| formula | symmetry | case | functional | remark | result | lab value |
|---|---|---|---|---|---|---|
| sphalerite-type CdTe | - | temperature: 300 | r2SCAN+rVV10 | - | maximum directional lattice thermal conductivity at 300 K from the Boltzmann transport equation with r2SCAN 5.49 W m-1 K-1; directionally averaged lattice thermal conductivity κ_l at 300 K for a monoisotopic composition (Peierls–Boltzmann equation, r2SCAN) 5.62 W m-1 K-1; four-phonon contribution to the total scattering rate of heat-carrying phonons at 300 K (dispersion-corrected r2SCAN) 36 %; Λ at κ_cum/κ_L = 0.5 (r2SCAN phonon BTE, 300 K) 154.8 nm; r2SCAN phonon thermal conductivity in the a direction at 300 K from Boltzmann transport theory 5.49 W m-1 K-1; r2SCAN lattice thermal conductivity κ_L in the b direction at 300 K from the phonon Boltzmann equation 5.49 W m-1 K-1 | thermal conductivity 7.5 W/(m K) (300 K) |
| CuTaWSe4 | Pmn21 | temperature: 300 | r²SCAN | - | maximum directional lattice thermal conductivity at 300 K from the Boltzmann transport equation with r2SCAN 13.06 W m-1 K-1; directionally averaged lattice thermal conductivity κ_l at 300 K for a monoisotopic composition (Peierls–Boltzmann equation, r2SCAN) 9.85 W m-1 K-1; four-phonon scattering rate of heat-carrying phonons normalized to their total rate at 300 K (Boltzmann equation, r2SCAN functional) 5.0 %; Λ at κ_cum/κ_L = 0.5 (r2SCAN phonon BTE, 300 K) 131.6 nm; r2SCAN phonon thermal conductivity in the a direction at 300 K from Boltzmann transport theory 13.06 W m-1 K-1; r2SCAN lattice thermal conductivity κ_L in the b direction at 300 K from the phonon Boltzmann equation 12.44 W m-1 K-1 | - |
| WN2 | P-6m2 | temperature: 300 | r²SCAN | - | maximum directional lattice thermal conductivity at 300 K from the Boltzmann transport equation with r2SCAN 308.78 W m-1 K-1; directionally averaged lattice thermal conductivity κ_l at 300 K for a monoisotopic composition (Peierls–Boltzmann equation, r2SCAN) 475.45 W m-1 K-1; four-phonon scattering rate of heat-carrying phonons normalized to their total rate at 300 K (Boltzmann equation, r2SCAN functional) 2.0 %; Λ at κ_cum/κ_L = 0.5 (r2SCAN phonon BTE, 300 K) 461.2 nm; r2SCAN phonon thermal conductivity in the a direction at 300 K from Boltzmann transport theory 268.40 W m-1 K-1; r2SCAN lattice thermal conductivity κ_L in the b direction at 300 K from the phonon Boltzmann equation 268.40 W m-1 K-1 | - |
| CsAlTe2 | C2/c | temperature: 300 | r2SCAN+rVV10 | - | maximum directional lattice thermal conductivity at 300 K from the Boltzmann transport equation with r2SCAN 0.64 W m-1 K-1; directionally averaged lattice thermal conductivity κ_l at 300 K for a monoisotopic composition (Peierls–Boltzmann equation, r2SCAN) 0.52 W m-1 K-1; four-phonon scattering rate of heat-carrying phonons normalized to their total rate at 300 K (Boltzmann equation, r2SCAN functional) 16.2 %; Λ at κ_cum/κ_L = 0.5 (r2SCAN phonon BTE, 300 K) 18.7 nm; r2SCAN phonon thermal conductivity in the a direction at 300 K from Boltzmann transport theory 0.64 W m-1 K-1; r2SCAN lattice thermal conductivity κ_L in the b direction at 300 K from the phonon Boltzmann equation 0.63 W m-1 K-1 | - |
| stannite Cu2ZnSiTe4 | I-42m | temperature: 300 | r²SCAN | - | maximum directional lattice thermal conductivity at 300 K from the Boltzmann transport equation with r2SCAN 9.23 W m-1 K-1; directionally averaged lattice thermal conductivity κ_l at 300 K for a monoisotopic composition (Peierls–Boltzmann equation, r2SCAN) 8.82 W m-1 K-1; four-phonon scattering rate of heat-carrying phonons normalized to their total rate at 300 K (Boltzmann equation, r2SCAN functional) 15.2 %; Λ at κ_cum/κ_L = 0.5 (r2SCAN phonon BTE, 300 K) 141.9 nm; r2SCAN phonon thermal conductivity in the a direction at 300 K from Boltzmann transport theory 9.23 W m-1 K-1; r2SCAN lattice thermal conductivity κ_L in the b direction at 300 K from the phonon Boltzmann equation 9.23 W m-1 K-1 | - |
| TlSe-type TlInS2 | - | temperature: 300 | r2SCAN+rVV10 | - | maximum directional lattice thermal conductivity at 300 K from the Boltzmann transport equation with r2SCAN 2.15 W m-1 K-1; directionally averaged lattice thermal conductivity κ_l at 300 K for a monoisotopic composition (Peierls–Boltzmann equation, r2SCAN) 0.99 W m-1 K-1; four-phonon scattering rate of heat-carrying phonons normalized to their total rate at 300 K (Boltzmann equation, r2SCAN functional) 36.7 %; Λ at κ_cum/κ_L = 0.5 (r2SCAN phonon BTE, 300 K) 5.2 nm; r2SCAN phonon thermal conductivity in the a direction at 300 K from Boltzmann transport theory 0.40 W m-1 K-1; r2SCAN lattice thermal conductivity κ_L in the b direction at 300 K from the phonon Boltzmann equation 0.40 W m-1 K-1 | - |
| AlSbO4 | I41md | temperature: 300 | r²SCAN | - | maximum directional lattice thermal conductivity at 300 K from the Boltzmann transport equation with r2SCAN 31.20 W m-1 K-1; directionally averaged lattice thermal conductivity κ_l at 300 K for a monoisotopic composition (Peierls–Boltzmann equation, r2SCAN) 28.76 W m-1 K-1; four-phonon scattering rate of heat-carrying phonons normalized to their total rate at 300 K (Boltzmann equation, r2SCAN functional) 1.9 %; Λ at κ_cum/κ_L = 0.5 (r2SCAN phonon BTE, 300 K) 81.1 nm; r2SCAN phonon thermal conductivity in the a direction at 300 K from Boltzmann transport theory 27.23 W m-1 K-1; r2SCAN lattice thermal conductivity κ_L in the b direction at 300 K from the phonon Boltzmann equation 27.23 W m-1 K-1 | - |
| W7MoTe16 | P-6m2 | temperature: 300 | r2SCAN+rVV10 | - | maximum directional lattice thermal conductivity at 300 K from the Boltzmann transport equation with r2SCAN 23.54 W m-1 K-1; directionally averaged lattice thermal conductivity κ_l at 300 K for a monoisotopic composition (Peierls–Boltzmann equation, r2SCAN) 16.93 W m-1 K-1; four-phonon scattering rate of heat-carrying phonons normalized to their total rate at 300 K (Boltzmann equation, r2SCAN functional) 3.6 %; Λ at κ_cum/κ_L = 0.5 (r2SCAN phonon BTE, 300 K) 183.5 nm; r2SCAN phonon thermal conductivity in the a direction at 300 K from Boltzmann transport theory 23.54 W m-1 K-1; r2SCAN lattice thermal conductivity κ_L in the b direction at 300 K from the phonon Boltzmann equation 23.54 W m-1 K-1 | - |
| hexagonal YGaO3 | P63cm | temperature: 300 | r²SCAN | - | maximum directional lattice thermal conductivity at 300 K from the Boltzmann transport equation with r2SCAN 14.47 W m-1 K-1; directionally averaged lattice thermal conductivity κ_l at 300 K for a monoisotopic composition (Peierls–Boltzmann equation, r2SCAN) 11.22 W m-1 K-1; four-phonon scattering rate of heat-carrying phonons normalized to their total rate at 300 K (Boltzmann equation, r2SCAN functional) 4.8 %; Λ at κ_cum/κ_L = 0.5 (r2SCAN phonon BTE, 300 K) 97.3 nm; r2SCAN phonon thermal conductivity in the a direction at 300 K from Boltzmann transport theory 9.43 W m-1 K-1; r2SCAN lattice thermal conductivity κ_L in the b direction at 300 K from the phonon Boltzmann equation 9.43 W m-1 K-1 | - |
| LaGeSbO6 | P312 | temperature: 300, grain: 20 | r²SCAN | - | maximum directional lattice thermal conductivity at 300 K from the Boltzmann transport equation with r2SCAN 10.07 W m-1 K-1; directionally averaged lattice thermal conductivity κ_l at 300 K for a monoisotopic composition (Peierls–Boltzmann equation, r2SCAN) 9.28 W m-1 K-1; four-phonon scattering rate of heat-carrying phonons normalized to their total rate at 300 K (Boltzmann equation, r2SCAN functional) 4.3 %; Λ at κ_cum/κ_L = 0.5 (r2SCAN phonon BTE, 300 K) 30.2 nm; r2SCAN phonon thermal conductivity in the a direction at 300 K from Boltzmann transport theory 10.07 W m-1 K-1; r2SCAN lattice thermal conductivity κ_L in the b direction at 300 K from the phonon Boltzmann equation 10.07 W m-1 K-1 | - |
| HgCd3GeTe6 | C2 | - | r²SCAN | - | maximum directional lattice thermal conductivity at 300 K from the Boltzmann transport equation with r2SCAN 1.21 W m-1 K-1 | - |
| Be6Ge2SiO12 | P-1 | temperature: 300 | r²SCAN | - | maximum directional lattice thermal conductivity at 300 K from the Boltzmann transport equation with r2SCAN 41.04 W m-1 K-1; directionally averaged lattice thermal conductivity κ_l at 300 K for a monoisotopic composition (Peierls–Boltzmann equation, r2SCAN) 35.32 W m-1 K-1; four-phonon scattering rate of heat-carrying phonons normalized to their total rate at 300 K (Boltzmann equation, r2SCAN functional) 2.0 %; Λ at κ_cum/κ_L = 0.5 (r2SCAN phonon BTE, 300 K) 200.3 nm; r2SCAN phonon thermal conductivity in the a direction at 300 K from Boltzmann transport theory 30.83 W m-1 K-1; r2SCAN lattice thermal conductivity κ_L in the b direction at 300 K from the phonon Boltzmann equation 32.04 W m-1 K-1 | - |
| Al4Rh2O9 | P6322 | - | r²SCAN | - | maximum directional lattice thermal conductivity at 300 K from the Boltzmann transport equation with r2SCAN 33.40 W m-1 K-1 | - |
| normal spinel MgGa2O4 | - | temperature: 300 | r²SCAN | - | maximum directional lattice thermal conductivity at 300 K from the Boltzmann transport equation with r2SCAN 22.40 W m-1 K-1; directionally averaged lattice thermal conductivity κ_l at 300 K for a monoisotopic composition (Peierls–Boltzmann equation, r2SCAN) 22.64 W m-1 K-1; four-phonon scattering rate of heat-carrying phonons normalized to their total rate at 300 K (Boltzmann equation, r2SCAN functional) 3.4 %; Λ at κ_cum/κ_L = 0.5 (r2SCAN phonon BTE, 300 K) 147.8 nm; r2SCAN phonon thermal conductivity in the a direction at 300 K from Boltzmann transport theory 22.40 W m-1 K-1; r2SCAN lattice thermal conductivity κ_L in the b direction at 300 K from the phonon Boltzmann equation 22.40 W m-1 K-1 | thermal conductivity 16.26 W/(m K) (spinel, single crystal, 298 K) |
| Tl2PdAs2Se5 | C2/c | temperature: 300 | r2SCAN+rVV10 | - | maximum directional lattice thermal conductivity at 300 K from the Boltzmann transport equation with r2SCAN 0.61 W m-1 K-1; directionally averaged lattice thermal conductivity κ_l at 300 K for a monoisotopic composition (Peierls–Boltzmann equation, r2SCAN) 0.48 W m-1 K-1; four-phonon scattering rate of heat-carrying phonons normalized to their total rate at 300 K (Boltzmann equation, r2SCAN functional) 17.4 %; Λ at κ_cum/κ_L = 0.5 (r2SCAN phonon BTE, 300 K) 10.7 nm; r2SCAN phonon thermal conductivity in the a direction at 300 K from Boltzmann transport theory 0.43 W m-1 K-1; r2SCAN lattice thermal conductivity κ_L in the b direction at 300 K from the phonon Boltzmann equation 0.45 W m-1 K-1 | - |
| LiZnGaGeP2S2 | P2 | - | r²SCAN | - | maximum directional lattice thermal conductivity at 300 K from the Boltzmann transport equation with r2SCAN 22.97 W m-1 K-1 | - |
| BaGe2Te5 | I-42d | temperature: 300 | r2SCAN+rVV10 | - | maximum directional lattice thermal conductivity at 300 K from the Boltzmann transport equation with r2SCAN 0.22 W m-1 K-1; directionally averaged lattice thermal conductivity κ_l at 300 K for a monoisotopic composition (Peierls–Boltzmann equation, r2SCAN) 0.20 W m-1 K-1; four-phonon scattering rate of heat-carrying phonons normalized to their total rate at 300 K (Boltzmann equation, r2SCAN functional) 19.5 %; Λ at κ_cum/κ_L = 0.5 (r2SCAN phonon BTE, 300 K) 3.4 nm; r2SCAN phonon thermal conductivity in the a direction at 300 K from Boltzmann transport theory 0.22 W m-1 K-1; r2SCAN lattice thermal conductivity κ_L in the b direction at 300 K from the phonon Boltzmann equation 0.22 W m-1 K-1 | - |
| CuAsTeSe | Pnma | temperature: 300 | r2SCAN+rVV10 | - | maximum directional lattice thermal conductivity at 300 K from the Boltzmann transport equation with r2SCAN 2.75 W m-1 K-1; directionally averaged lattice thermal conductivity κ_l at 300 K for a monoisotopic composition (Peierls–Boltzmann equation, r2SCAN) 1.98 W m-1 K-1; four-phonon scattering rate of heat-carrying phonons normalized to their total rate at 300 K (Boltzmann equation, r2SCAN functional) 10.7 %; Λ at κ_cum/κ_L = 0.5 (r2SCAN phonon BTE, 300 K) 31.7 nm; r2SCAN phonon thermal conductivity in the a direction at 300 K from Boltzmann transport theory 2.30 W m-1 K-1; r2SCAN lattice thermal conductivity κ_L in the b direction at 300 K from the phonon Boltzmann equation 2.75 W m-1 K-1 | - |
| GdYH2O2 | P-4m2 | temperature: 300 | r²SCAN | without scattering by spins | maximum directional lattice thermal conductivity at 300 K from the Boltzmann transport equation with r2SCAN 24.96 W m-1 K-1; directionally averaged lattice thermal conductivity κ_l at 300 K for a monoisotopic composition (Peierls–Boltzmann equation, r2SCAN) 24.12 W m-1 K-1; r2SCAN phonon thermal conductivity in the a direction at 300 K from Boltzmann transport theory 24.96 W m-1 K-1; r2SCAN lattice thermal conductivity κ_L in the b direction at 300 K from the phonon Boltzmann equation 24.96 W m-1 K-1; κ_ph ∥ c (300 K, BTE, r2SCAN) 21.61 W m-1 K-1 | - |
| CuZnGe3P5 | P1 | temperature: 300 | r2SCAN+rVV10 | - | maximum directional lattice thermal conductivity at 300 K from the Boltzmann transport equation with r2SCAN 36.90 W m-1 K-1; directionally averaged lattice thermal conductivity κ_l at 300 K for a monoisotopic composition (Peierls–Boltzmann equation, r2SCAN) 38.56 W m-1 K-1; four-phonon scattering rate of heat-carrying phonons normalized to their total rate at 300 K (Boltzmann equation, r2SCAN functional) 8.6 %; Λ at κ_cum/κ_L = 0.5 (r2SCAN phonon BTE, 300 K) 351.3 nm; r2SCAN phonon thermal conductivity in the a direction at 300 K from Boltzmann transport theory 35.30 W m-1 K-1; r2SCAN lattice thermal conductivity κ_L in the b direction at 300 K from the phonon Boltzmann equation 35.34 W m-1 K-1 | - |
| Al2SnO5 | Cm | temperature: 300, grain: 20 | r²SCAN | - | maximum directional lattice thermal conductivity at 300 K from the Boltzmann transport equation with r2SCAN 38.79 W m-1 K-1; directionally averaged lattice thermal conductivity κ_l at 300 K for a monoisotopic composition (Peierls–Boltzmann equation, r2SCAN) 24.10 W m-1 K-1; four-phonon scattering rate of heat-carrying phonons normalized to their total rate at 300 K (Boltzmann equation, r2SCAN functional) 4.5 %; Λ at κ_cum/κ_L = 0.5 (r2SCAN phonon BTE, 300 K) 66.9 nm; r2SCAN phonon thermal conductivity in the a direction at 300 K from Boltzmann transport theory 14.60 W m-1 K-1; r2SCAN lattice thermal conductivity κ_L in the b direction at 300 K from the phonon Boltzmann equation 38.79 W m-1 K-1 | - |
| Nb2RuS6 | Cm | temperature: 300 | r2SCAN+rVV10 | - | maximum directional lattice thermal conductivity at 300 K from the Boltzmann transport equation with r2SCAN 52.20 W m-1 K-1; directionally averaged lattice thermal conductivity κ_l at 300 K for a monoisotopic composition (Peierls–Boltzmann equation, r2SCAN) 35.95 W m-1 K-1; four-phonon scattering rate of heat-carrying phonons normalized to their total rate at 300 K (Boltzmann equation, r2SCAN functional) 2.4 %; Λ at κ_cum/κ_L = 0.5 (r2SCAN phonon BTE, 300 K) 122.4 nm; r2SCAN phonon thermal conductivity in the a direction at 300 K from Boltzmann transport theory 52.20 W m-1 K-1; r2SCAN lattice thermal conductivity κ_L in the b direction at 300 K from the phonon Boltzmann equation 48.66 W m-1 K-1 | - |
| BeGeN2 | I-42d | temperature: 300 | r²SCAN | - | maximum directional lattice thermal conductivity at 300 K from the Boltzmann transport equation with r2SCAN 88.27 W m-1 K-1; directionally averaged lattice thermal conductivity κ_l at 300 K for a monoisotopic composition (Peierls–Boltzmann equation, r2SCAN) 95.31 W m-1 K-1; four-phonon scattering rate of heat-carrying phonons normalized to their total rate at 300 K (Boltzmann equation, r2SCAN functional) 1.2 %; Λ at κ_cum/κ_L = 0.5 (r2SCAN phonon BTE, 300 K) 256.9 nm; r2SCAN phonon thermal conductivity in the a direction at 300 K from Boltzmann transport theory 74.20 W m-1 K-1; r2SCAN lattice thermal conductivity κ_L in the b direction at 300 K from the phonon Boltzmann equation 74.20 W m-1 K-1 | - |
| AgAuAs2Te2 | C2 | - | r2SCAN+rVV10 | - | maximum directional lattice thermal conductivity at 300 K from the Boltzmann transport equation with r2SCAN 2.03 W m-1 K-1 | - |
| Be2GeSiN4 | Pmn21 | temperature: 300, grain: 20 | r²SCAN | - | maximum directional lattice thermal conductivity at 300 K from the Boltzmann transport equation with r2SCAN 90.95 W m-1 K-1; directionally averaged lattice thermal conductivity κ_l at 300 K for a monoisotopic composition (Peierls–Boltzmann equation, r2SCAN) 93.04 W m-1 K-1; four-phonon scattering rate of heat-carrying phonons normalized to their total rate at 300 K (Boltzmann equation, r2SCAN functional) 1.2 %; Λ at κ_cum/κ_L = 0.5 (r2SCAN phonon BTE, 300 K) 259.7 nm; r2SCAN phonon thermal conductivity in the a direction at 300 K from Boltzmann transport theory 90.95 W m-1 K-1; r2SCAN lattice thermal conductivity κ_L in the b direction at 300 K from the phonon Boltzmann equation 68.30 W m-1 K-1 | - |
| CsAgIn2Te4 | P3121 | - | r²SCAN | - | maximum directional lattice thermal conductivity at 300 K from the Boltzmann transport equation with r2SCAN 0.57 W m-1 K-1 | - |
| SnTe | P63mc | temperature: 300 | r²SCAN | - | maximum directional lattice thermal conductivity at 300 K from the Boltzmann transport equation with r2SCAN 1.14 W m-1 K-1; directionally averaged lattice thermal conductivity κ_l at 300 K for a monoisotopic composition (Peierls–Boltzmann equation, r2SCAN) 1.00 W m-1 K-1; four-phonon scattering rate of heat-carrying phonons normalized to their total rate at 300 K (Boltzmann equation, r2SCAN functional) 15.5 %; Λ at κ_cum/κ_L = 0.5 (r2SCAN phonon BTE, 300 K) 7.5 nm | - |
| ZnSiS3 | P42/mnm | temperature: 300 | r²SCAN | - | maximum directional lattice thermal conductivity at 300 K from the Boltzmann transport equation with r2SCAN 7.56 W m-1 K-1; directionally averaged lattice thermal conductivity κ_l at 300 K for a monoisotopic composition (Peierls–Boltzmann equation, r2SCAN) 7.29 W m-1 K-1; four-phonon scattering rate of heat-carrying phonons normalized to their total rate at 300 K (Boltzmann equation, r2SCAN functional) 11.3 %; Λ at κ_cum/κ_L = 0.5 (r2SCAN phonon BTE, 300 K) 131.2 nm; r2SCAN phonon thermal conductivity in the a direction at 300 K from Boltzmann transport theory 6.87 W m-1 K-1; r2SCAN lattice thermal conductivity κ_L in the b direction at 300 K from the phonon Boltzmann equation 6.87 W m-1 K-1 | - |
| LuBiO3 | R3c | - | r²SCAN | - | maximum directional lattice thermal conductivity at 300 K from the Boltzmann transport equation with r2SCAN 3.50 W m-1 K-1 | - |
| BeTe | F-43m | temperature: 300 | r2SCAN+rVV10 | - | maximum directional lattice thermal conductivity at 300 K from the Boltzmann transport equation with r2SCAN 83.42 W m-1 K-1; directionally averaged lattice thermal conductivity κ_l at 300 K for a monoisotopic composition (Peierls–Boltzmann equation, r2SCAN) 168.91 W m-1 K-1; four-phonon scattering rate of heat-carrying phonons normalized to their total rate at 300 K (Boltzmann equation, r2SCAN functional) 10.7 %; Λ at κ_cum/κ_L = 0.5 (r2SCAN phonon BTE, 300 K) 177.3 nm; r2SCAN phonon thermal conductivity in the a direction at 300 K from Boltzmann transport theory 83.42 W m-1 K-1; r2SCAN lattice thermal conductivity κ_L in the b direction at 300 K from the phonon Boltzmann equation 83.42 W m-1 K-1 | - |
| orthorhombic ZnGeN2 | Pna21 | - | r²SCAN | - | maximum directional lattice thermal conductivity at 300 K from the Boltzmann transport equation with r2SCAN 65.20 W m-1 K-1 | - |
| Ge5Te4Se | R3m | temperature: 300 | r2SCAN+rVV10 | - | maximum directional lattice thermal conductivity at 300 K from the Boltzmann transport equation with r2SCAN 2.47 W m-1 K-1; directionally averaged lattice thermal conductivity κ_l at 300 K for a monoisotopic composition (Peierls–Boltzmann equation, r2SCAN) 2.07 W m-1 K-1; four-phonon scattering rate of heat-carrying phonons normalized to their total rate at 300 K (Boltzmann equation, r2SCAN functional) 12.5 %; Λ at κ_cum/κ_L = 0.5 (r2SCAN phonon BTE, 300 K) 9.1 nm; r2SCAN phonon thermal conductivity in the a direction at 300 K from Boltzmann transport theory 2.47 W m-1 K-1; r2SCAN lattice thermal conductivity κ_L in the b direction at 300 K from the phonon Boltzmann equation 2.47 W m-1 K-1 | - |